We ran DFT (r2SCAN) on tetragonal TiVO4 (space group I-4m2) and found that its atomic volume is 11.2 Å3/atom. We ran hybrid DFT (HSE06) on tetragonal KBaSeF (space group P4/nmm) and found that its atomic volume is 27.6 Å3/atom. When orthorhombic RbBaI3 (space group Cmcm) is calculated with DFT (r2SCAN), the atomic volume is 50.4 Å3/atom. When CaMnAs2 (space group P21/m) is calculated with DFT (r2SCAN), the atomic volume is 21.2 Å3/atom. We ran DFT (PBE) on rhombohedral Ti2ON (space group R-3m) and found that its atomic volume is 9.8 Å3/atom. We ran DFT (r2SCAN) on rhombohedral Ga2HfTe4 (space group R-3m) and found that its atomic volume is 32.0 Å3/atom. When Sr3Ir(CN)3 (space group P63/m) is calculated with DFT (r2SCAN), the atomic volume is 18.5 Å3/atom. When orthorhombic SrMn6PdO12 (space group Immm) is calculated with DFT (r2SCAN), the atomic volume is 10.7 Å3/atom. We ran DFT (r2SCAN) on Ba2ZnGa2Si (space group P-6m2) and found that its atomic volume is 27.8 Å3/atom. We ran HSEsol on orthorhombic TlAuS2 (space group Pmmm) and found that its atomic volume is 24.9 Å3/atom. When Y6NiZn2 (space group Immm) is calculated with DFT (r2SCAN), the atomic volume is 25.8 Å3/atom. We ran DFT (r2SCAN) on Mn3Ni4Al (space group P4/mmm) and found that its atomic volume is 12.2 Å3/atom. When monoclinic Li2Fe3MoO6 (space group Cm) is calculated with r2SCAN+U, the atomic volume is 9.7 Å3/atom. We ran r2SCAN+U on tetragonal Ca2Fe2O5 (space group P4mm) and found that its atomic volume is 12.2 Å3/atom. Measurements on Ca2Fe2O5 (Pnma) find a volume of 12.38 Å³/atom (diffraction). When monoclinic K8Fe3S8 (space group C2) is calculated with DFT (r2SCAN), the atomic volume is 27.6 Å3/atom. We ran DFT (r2SCAN) on Fe2BS (space group P63/mmc) and found that its atomic volume is 11.3 Å3/atom. We ran hybrid DFT (HSE06) on hexagonal Fr2TiF6 (space group P6_3mc) and found that its atomic volume is 21.6 Å3/atom. When tetragonal La3Re2N7 (space group I4/mmm) is calculated with DFT (r2SCAN), the atomic volume is 14.4 Å3/atom. We ran DFT (PBE) on defect chalcopyrite CdGa2S4 (space group I-4) and found that its atomic volume is 23.6 Å3/atom. Experimentally, CdGa2S4 (I-4) has a volume of 22.37 Å³/atom (diffraction). We ran DFT (r2SCAN) on HoO(OH) (space group R3m) and found that its atomic volume is 12.6 Å3/atom. We ran hybrid DFT (HSE06) on tetragonal RbSrAlF6 (space group I-4) and found that its atomic volume is 15.4 Å3/atom. We ran DFT (PBE) on orthorhombic Rh2Te3 (space group Pbcn) and found that its atomic volume is 22.7 Å3/atom. When Tl6PtI4 (space group Im-3m) is calculated with r2SCAN+rVV10, the atomic volume is 40.2 Å3/atom. When tetragonal MnFe2B (space group I-4) is calculated with DFT (r2SCAN), the atomic volume is 10.2 Å3/atom. When tetragonal TaSiAs (space group P4/nmm) is calculated with r2SCAN+rVV10, the atomic volume is 16.0 Å3/atom. As measured, TaSiAs (P4/nmm) has a volume of 16.03 Å³/atom (diffraction). When monoclinic Cu2GeSe3 (space group Cm) is calculated with DFT (r2SCAN), the atomic volume is 21.8 Å3/atom. Experimentally, Cu2GeSe3 (Cc) has a volume of 21.48 Å³/atom (293 K, diffraction). We ran DFT (PBE) on rhombohedral YBiTe3 (space group R3m) and found that its atomic volume is 36.1 Å3/atom. When SrSi2 (space group P4332) is calculated with DFT (r2SCAN), the atomic volume is 23.4 Å3/atom. Experimentally, SrSi2 (P4332) has a volume of 23.04 Å³/atom (diffraction). When cubic Zr3Ru (space group Pm-3n) is calculated with DFT (PBE), the atomic volume is 19.9 Å3/atom. We ran DFT (r2SCAN) on tetragonal LiBaBi (space group P4/nmm) and found that its atomic volume is 32.8 Å3/atom. When tetragonal Na2Sr2OTe2 (space group I4/mmm) is calculated with r2SCAN+rVV10, the atomic volume is 26.4 Å3/atom. When cubic Ca2PtSn (space group Fm-3m) is calculated with DFT (PBE), the atomic volume is 24.6 Å3/atom.